First-principles data

DD-RSH-CAM predicts that CdHgC4N4S4 (I-4) has a theoretical band gap of 5.0 eV. Experiment gives CdHgC4N4S4 (I-4) a band gap of 3.27 eV.

AM05 gives CuSi (Immm) a wavenumber of the lowest-lying optical phonon at the Brillouin zone centre (negative if imaginary) of 99.71 cm^-1.

HSE06 hybrid DFT predicts that NbSn2S2Se4 (P3m1) has a DOS near EF (about ±0.2 eV) of 0.144 states/eV per atom.

HSE06+D3(BJ) gives BiSbSeTe₂ (P2/m) (+1.5% uniaxial strain parallel to [010]) a theoretical lowest direct band-gap energy E_dir of 0.160 eV, an E_strained − E_unstrained of 1.365 meV atom⁻¹ and a tension-positive uniaxial stress of 1.022 GPa.

r2SCAN meta-GGA gives Cu₂Ti₃ (I4/mmm) (at p = 4 GPa) (remark: without LO-TO splitting) a highest Γ-point phonon frequency of 308 cm^-1.

TM gives Al3Bi2SbO6 (C2/m) a V/N of 13 A^3/atom.

r2SCAN meta-GGA gives Rh2CdCu3 (Cmmm) a formation energy per atom of 0.0 eV/atom.

PET-OMAD-S (machine-learned potential) predicts that Ag₂Zr₂Ca (I4/mmm) has a wavenumber of the lowest-lying optical phonon at the Brillouin zone centre (negative if imaginary) of 65.50 cm^-1.

r2SCAN meta-GGA predicts that Zn₂SnHgTe₄ (I-4) has a formation energy per atom of -0.3 eV/atom.

PET-MAD-S 1.6 (machine-learned potential) predicts that chalcopyrite copper indium disulfide (biaxial ε∥ = -2%, (100) plane) has a wavenumber of the lowest-lying optical phonon at the Brillouin zone centre (negative if imaginary) of 62.10 cm^-1.

r2SCAN meta-GGA predicts that Sn₂YMg (P4/mmm) has a V/N of 25 A^3/atom.

MS-B86bl gives Pt₄LaIn (F-43m) a DOS near EF (about ±0.2 eV) of 0.471 states/eV per atom.

RS-DDH predicts that Mo₂CaSrO₈ (I-4) has a theoretical band gap of 6.1 eV.

DFT-LDA predicts that barium metaniobate (C2/m) has a V/N of 15 A^3/atom. As measured, BaNb2O6 (P21/c) has a volume of 13.86 Å³/atom (diffraction).

HISS gives VTiP (P-62m) a DOS near EF (about ±0.2 eV) of 0.869 states/eV per atom.

HSE06 hybrid DFT gives MgSi₂ (R-3m) a DOS near EF (about ±0.2 eV) of 0.225 states/eV per atom and a mean carrier speed at the Fermi energy of 8.391 10⁵ m/s.

DD-RSH-CAM gives PbBa₂F₆ (Immm) (biaxial ε∥ = -0.8%, (010) plane) a theoretical band gap of 8.9 eV.

r2SCAN meta-GGA predicts that Ir₂Nb₂Ca (I4/mmm) has a formation energy per atom of -0.6 eV/atom.

DFT (PBEsol) gives CuSc₂Mg₂ (I4/mmm) (uniaxial strain ∥ [100]: -1.5%, transverse dimensions constant) a wavenumber of the lowest-lying optical phonon at the Brillouin zone centre (negative if imaginary) of 125.1 cm^-1.

HSE06 hybrid DFT predicts that alpha-PbO2-type germanium(IV) oxide (+3% shear deformation between [010] and [100]) has a theoretical band gap of 4.0 eV. In the lab, unstrained GeO2 (rutile, P42/mnm) shows a band gap of 4.6 eV.

HSE06 hybrid DFT predicts that AlGaIn₂P₃Sb (Cm) (remark: without LO-TO splitting) has a highest Γ-point phonon frequency of 387 cm^-1.

DFT (PBEsol) gives Cu₂AgFrSe₂ (C2/m) a wavenumber of the lowest-lying optical phonon at the Brillouin zone centre (negative if imaginary) of 44.39 cm^-1, an average high-frequency dielectric constant of 5.545 and a zero-frequency electronic refractive index (directional average) of 2.355.

MACE-MPA-0 (machine-learned potential) gives NiPdAg₃ (P2/m) (at p = 8 GPa) a V/N of 15 A^3/atom.

DFT-LDA gives ZrIrCu (Cmcm) a V/N of 16 A^3/atom.

r2SCAN meta-GGA predicts that zinc-blende boron nitride (uniaxial strain ∥ [001]: +2.4%, transverse dimensions constant) has a theoretical lowest direct band-gap energy E_dir of 9.276 eV. In the lab, BN (hexagonal (h-BN), P63/mmc) shows a smallest direct gap of 6.4 eV (film, 300 K, photocurrent spectroscopy).

PET-OMat-S (machine-learned potential) predicts that zinc-blende beryllium selenide (biaxial ε∥ = +0.8%, (110) plane) has an E_strained − E_unstrained of 1.198 meV atom⁻¹ and an average of the two in-plane principal stresses (tension taken as positive) of 1.355 GPa.

rSCAN predicts that PtAuIn2 (P-3m1) has a DOS near EF (about ±0.2 eV) of 0.370 states/eV per atom and a mean carrier speed at the Fermi energy of 9.968 10⁵ m/s.

DFT (PBEsol) predicts that Co₃Si (P6₃/mmc) (-2.4% uniaxial strain parallel to [0001]) (remark: without LO-TO splitting) has a highest Γ-point phonon frequency of 408 cm^-1.

r2SCAN+rVV10+SOC predicts that ZnHg₂CdS₄ (I-42m) has a V/N of 24 A^3/atom.

MACE-MPA-0 (machine-learned potential) predicts that AlTlPAs (P3m1) has a formation energy per atom of -0.1 eV/atom.

rVV10 predicts that Sn₂Ta₂S₇Se (P3m1) has a DOS near EF (about ±0.4 eV) of 0.349 states/eV per atom.

DD-r2SCANH gives magnesium indium selenide (I-42m) a theoretical lowest direct band-gap energy E_dir of 2.436 eV.